DFT results

According to PET-MAD-S 1.6 (machine-learned potential), trigonal Mg3Zn3S5Se (space group #156) (remark: without LO-TO splitting) has a highest phonon wavenumber at q = 0 (without LO–TO splitting) of 412 cm^-1.
According to PBEsol, tetragonal Hf3TiO8 (space group #115) has a lattice constant a of 3.522 angstrom, a c of 10.27 angstrom, a theoretical density of 9.276 g cm⁻³ and a mean NN distance of 2.023 angstrom.
At the PET-MAD-S 1.6 (machine-learned potential) level, trigonal In3Al3AsSb5 (space group #156) shows a C44 of 21.90 GPa, a ν_VRH of 0.287, a HV (empirical estimate) of 3.649 GPa, an isotropic aggregate VP of 4.041 km/s, a transverse acoustic velocity vT in polycrystalline form of 2.209 km/s and a Debye temperature from elastic wave velocities of 233.5 K.
Experimentally, CaMg2Sb2 (P-3m1) has a density of 3.95 g/cm³ (Al2CaSi2 type, direct density measurement) and a = 4.66, c = 7.58 Å (CaAl2Si2 type, trigonal, literature diffraction). According to PBE, trigonal CaMg2Sb2 (space group #164) has a theoretical density of 3.821 g cm⁻³, a mean NN distance of 2.951 angstrom, a lattice constant a of 4.689 angstrom, a c of 7.582 angstrom and an average distance from the Sb site to its 7 nearest neighbors of 3.054 angstrom.
At the PET-OMAD-S+D3(BJ) (machine-learned potential) level, In8Te3Se3S2 (space group Pm) shows a volume per atom of 28.7 Å³/atom.
According to HSE06+D4, hexagonal Zn2Cl3Br (space group #187) has a theoretical VBM–CBM gap of 2.32 eV.
Measurements on GeSe (orthorhombic, Pnma) at ambient pressure find a density of 5.52 g/cm³. According to r²SCAN, hexagonal germanium selenide (space group #186) (pressure: 2 GPa) has a theoretical density of 4.649 g cm⁻³, a mean NN distance of 2.567 angstrom and a shortest Ge nearest-neighbor distance of 2.567 angstrom.
At the PBEsol level, rhombohedral SrGeSb (space group #146) shows a near-Fermi-level density of states (DOS, window half-width ≈ 0.4 eV) of 0.437 states/eV per atom.
According to vdW-DF-C09, trigonal MoNbS2Se2 (space group #156) (using the MoReS2Se2 cell parameters) has a near-Fermi-level density of states (DOS, window half-width ≈ 0.2 eV) of 0.490 states/eV per atom.
According to LDA, TaGa3 (space group I4/mmm) has a near-Fermi-level density of states (DOS, window half-width ≈ 0.2 eV) of 0.244 states/eV per atom and a Fermi velocity averaged over the Fermi surface of 4.385 10⁵ m/s.
At the RPBE level, a sheet of BSb shows an ionization potential of 4.44 eV.
At the LDA level, Li2GaAlO4 (space group C2/m) shows a volume per atom of 8.2 Å³/atom.